DFT results

Task: estimate the HSE06 result for NaLu2NbO6 [R3] (R3 order with 12% unlike pairs).
Answer: average volume per atom 13.8 Å³ per atom

As measured, TaAs2 (monoclinic OsGe2-type, C2/m) has a = 9.337, b = 3.385, c = 7.771 Å (C2/m setting, powder XRD, on the paper's own axes). As measured, unstrained TaAs2 (NbAs2 type, C2/m) has a density of 10.34 g/cm³ (X-ray density, X-ray diffraction).
Q: What does r2SCAN give for TaAs2 [C2/m] (+1.5% uniaxial strain along [010])?
A: The lattice parameter a is 9.354 Å, the lattice parameter b is 3.473 Å, the cell length c is 7.786 Å, the calculated density is 10.03 g/cm3, the nearest-neighbor distance averaged over all atoms is 2.607 Å and the minimum first-shell coordination distance d_min of Ta is 2.672 Å.

Q: What does PBEsol give for tetragonal TaCu4Al5 [#123]?
A: The DOS near EF (about ±0.2 eV) is 0.420 states/eV per atom.

Q: What does HSEsol give for orthorhombic Ti2BiSb3 [#42] ((001) plane strained biaxially by +0.5%)?
A: The calculated bandgap energy is 0.00 eV.

Task: estimate the optB86b-vdW result for tetragonal Mn2IrCo2PdGa2 [#115] (pressure: 4 GPa).
Answer: DOS near EF (about ±0.2 eV) 0.366 states/eV per atom, spin polarization near the Fermi level 60.73 % and highest spin magnetic moment among all atomic sites 3.227 Bohr magnetons

Q: What does LDA give for NbSnTeS2Se [Cm]?
A: The calculated bandgap energy is 0.00 eV.

Q: What does HSE06+D3 give for C4H5ClN2O4 [P21/c] (at 1.5 GPa) (remark: doubtful: the result may have an error that comes from the set-up or the analysis)?
A: The electron effective mass is 3.87 m0.

Task: estimate the PET-OMat-S (machine-learned potential) result for tetragonal Au6Si [#123].
Answer: C44 23.02 GPa, isotropic Poisson ratio (VRH) 0.428, polycrystalline P-wave velocity 3.061 km/s, polycrystalline transverse sound velocity 1.084 km/s and Debye temperature from elastic wave velocities 139.7 K

Q: What does r2SCAN give for orthorhombic Fe8Co3Pt2Ni3 [#38]?
A: The DOS near EF (about ±0.4 eV) is 0.738 states/eV per atom, the spin polarization near the Fermi level is -63.12 % and the highest spin magnetic moment among all atomic sites is 3.014 Bohr magnetons.

Task: estimate the PET-OMat-S (machine-learned potential) result for monoclinic Ga4PAsSb2 [#8].
Answer: K0 53 GPa

Task: estimate the r2SCAN+D3(BJ) result for orthorhombic CN6O [#62] ((001) plane strained biaxially by +1.5%) (remark: doubtful).
Answer: hole conductivity effective mass (directional harmonic mean) 3.629 m0

Q: What does mBJ give for zinc-blende MgTe?
A: The optical absorption threshold at 10 per micron is 4.277 eV, the power reflection coefficient at 589 nm is 15.88 %, the n(589 nm) is 2.325, the extinction coefficient at 589 nm is 0.000, the n(193 nm) is 2.313 and the extinction coefficient at 193 nm is 2.092.